DFT results

Calculations on CdCu₃Mg₂Sb₄ in P4̄2m with RPBE (remark: without LO-TO splitting) yield a highest zone-center phonon frequency of 226 cm-1.

With PET-OMat-S (machine-learned potential), we obtain for ordered K₀.₅Na₀.₅CrF₄ in Immm (remark: without LO-TO splitting) a highest zone-center phonon frequency of 573 cm-1.

Calculations on CrMnTe₂ in Pnnm with PET-OMat-S (machine-learned potential) (remark: without LO-TO splitting) yield a highest zone-center phonon frequency of 188 cm-1.

Calculations on A7 Sb (under 6 GPa pressure) with PBE (remark: without LO-TO splitting) yield a highest zone-center phonon frequency of 123 cm-1. In experiments on Sb (rhombohedral beta-antimony, R-3m) at ambient pressure, the highest zone-centre phonon is 150.1 cm⁻¹ (Raman microscopy).

With SevenNet-l3i5 (machine-learned potential), we obtain for Pd₃Ru in Pm3̄m (remark: without LO-TO splitting) a highest zone-center phonon frequency of 196 cm-1.

With MACE-MPA-0 (machine-learned potential), we obtain for As2FeGaO6 in R3 (remark: without LO-TO splitting) a highest zone-center phonon frequency of 713 cm-1.

With rev-vdW-DF2, we obtain for Al₂NP in P3m1 (remark: without LO-TO splitting) a highest zone-center phonon frequency of 638 cm-1.

With PET-OMat-S (machine-learned potential), we obtain for Mg3Cd3S5Se in P3m1 (remark: without LO-TO splitting) a highest zone-center phonon frequency of 365 cm-1.